BaAuP (I-4m2), with the lattice vectors of SrAuP | r²SCAN | bulk elastic modulus: 100 GPa
Ti3Te (Pm-3n) | r²SCAN | near-Fermi-level density of states (DOS, window half-width ≈ 0.2 eV): 1.438 states/eV per atom
TiCu5Au4 (C2/m) | GGA-PBEsol | ΔHf: -0.13 eV per atom
La2FeIn (P4/mmm) | PET-OMat-S (machine-learned potential) (remark: doubtful: it relaxed to a cell whose proportions differ from the given one's by over 8%; without LO-TO splitting) | highest optical phonon frequency at Γ: 117 cm⁻¹
KHgSe (C2/m), on the lattice of KHgS | r²SCAN | calculated Eg: 1.20 eV
Nb2FeNi9 (P4/mmm) | GGA-PBEsol | atomic volume: 11.5 Å^3/atom
Sc3In (Pm-3m) | HSE | stiffness matrix element C44: 38.71 GPa | VRH Poisson's ratio: 0.317 | polycrystalline longitudinal sound velocity: 4.810 km s⁻¹ | speed of sound (shear waves, polycrystal): 2.488 km s⁻¹ | Debye characteristic temperature from elastic data: 289.8 K [expt.: Sc3In (P63/mmc): Debye temperature 343 K (from elastic constants, sound velocity)]
Ag2ZnGeSSe3 (Cm) | HSE | atomic volume: 24.2 Å^3/atom
Ag2HgGeSe4 (Pmn21) | MACE-MPA-0 (machine-learned potential) | atomic volume: 27.6 Å^3/atom
Sn3GeTe4 (P2/c), -1.5% uniaxial strain along [001] | mBJ | optical absorption threshold at 10 per micron: 0.844 eV | reflectance at 589 nm: 71.20 % | refractive index n (λ = 589 nm): 3.420 | imaginary refractive index (589 nm): 5.289 | refractive index n (λ = 193 nm): 1.400 | imaginary refractive index (193 nm): 1.801
Cd2Pd6B (Fm-3m) | HSE03 | near-Fermi-level density of states (DOS, window half-width ≈ 0.2 eV): 0.205 states/eV per atom
Sn3TeS3Se2 (P3m1) | rev-vdW-DF2 | near-Fermi-level density of states (DOS, window half-width ≈ 0.2 eV): 0.194 states/eV per atom
Co3Fe3Cu2 (Cmmm) | PET-OMat-S (machine-learned potential) | ΔHf: 0.07 eV per atom
Fe2P2O7 (P21/c) | SCAN | highest spin moment of any atom: 3.679 μ_B
elpasolite Cs2NaYbCl6, (001) in-plane biaxial strain of -1.2% | r²SCAN | electron band mass: 1.16 m_e
Ge2Bi2Te5 (P1), P1 order with 56% unlike pairs | LAK (remark: doubtful: it includes the strain energy of another functional's geometry) | energy per atom referenced to the Cm atomic arrangement: 1.922 meV atom⁻¹
Rb4Mn2O5 (C2/c) | PBE+U | atomic volume: 21.2 Å^3/atom
C3H6Cl6Si3 (P-1), under an applied pressure of 0.5 GPa | r2SCAN+D3(BJ) | a: 6.140 Å | b-axis lattice constant: 8.001 Å | cell parameter along the c axis: 12.42 Å | volumetric mass density: 1.955 g/cm^3 | average nearest-neighbor distance: 1.539 Å | min. Si–1NN distance: 1.849 Å [expt.: C3H6Cl6Si3 (P-1): a = 6.269, b = 8.241, c = 12.869 Å (single crystal, 293 K, single-crystal X-ray diffraction, on the paper's own axes)]
Hf2Nb3RuN6 (Amm2) | SevenNet-0 (machine-learned potential) | ΔHf: -1.01 eV per atom
high-temperature BaSiO3, (001) in-plane biaxial strain of +1.2% | rigid-ion Morse (force field) | E_strain: 1.497 meV atom⁻¹ | average in-plane stress (tensile positive): 1.194 GPa
SrCu2TiS4 (I222), under an applied pressure of 3 GPa | HSE | calculated smallest direct gap: 0.999 eV
Nb4Zn3 (P6/mmm) | r²SCAN | ΔHf: -0.17 eV per atom
Ru2CoNi2Al3 (R3m), [1-100] axis strained uniaxially by +3% | HSEsol (remark: doubtful: the cells may be in different spin or electronic states, so their differences needn't come from the stated change) | total magnetic moment per atom: 0.43 Bohr magnetons per atom
AgCu2In5 (Cm) | GGA-PBEsol | ΔHf: 0.05 eV per atom
YOI (R-3m) | r2SCAN+D3(BJ) | stiffness matrix element C13: 11.24 GPa | stiffness matrix element C33: 44.47 GPa | stiffness matrix element C44: 8.93 GPa | VRH Poisson's ratio: 0.270
Ga2Al4N3As3 (Cm) | mBEEF | near-Fermi-level density of states (DOS, window half-width ≈ 0.4 eV): 0.066 states/eV per atom
ZnWO4 (P2/c), +2% biaxial strain in (010), no Poisson relaxation | r²SCAN (remark: doubtful) | harmonic mean of the directional hole effective masses: 1.657 m_e
K2LiScBr6 (I4/m) | r²SCAN | median photon energy hν for optical transitions: 8.570 eV
D019 V3Sn (P63/mmc), (0001) in-plane biaxial strain of -1.5% | DFT-LDA | near-Fermi-level density of states (DOS, window half-width ≈ 0.2 eV): 1.445 states/eV per atom | E_strain: 6.559 meV atom⁻¹ | average in-plane stress (tensile positive): -4.804 GPa
MgCdZn4O6 (P3) | GGA-PBEsol | a: 5.724 Å | cell parameter along the c axis: 5.284 Å | volumetric mass density: 5.475 g/cm^3 | average nearest-neighbor distance: 1.983 Å
Sc3TeS2 (P-3m1), under an applied pressure of 3 GPa | r2SCAN+rVV10 | near-Fermi-level density of states (DOS, window half-width ≈ 0.4 eV): 0.546 states/eV per atom
Sc3IrZn2 (I4/mmm), ordered I4/mmm structure with 56% unlike-atom pairs | GGA-PBEsol | ΔHf: -0.62 eV per atom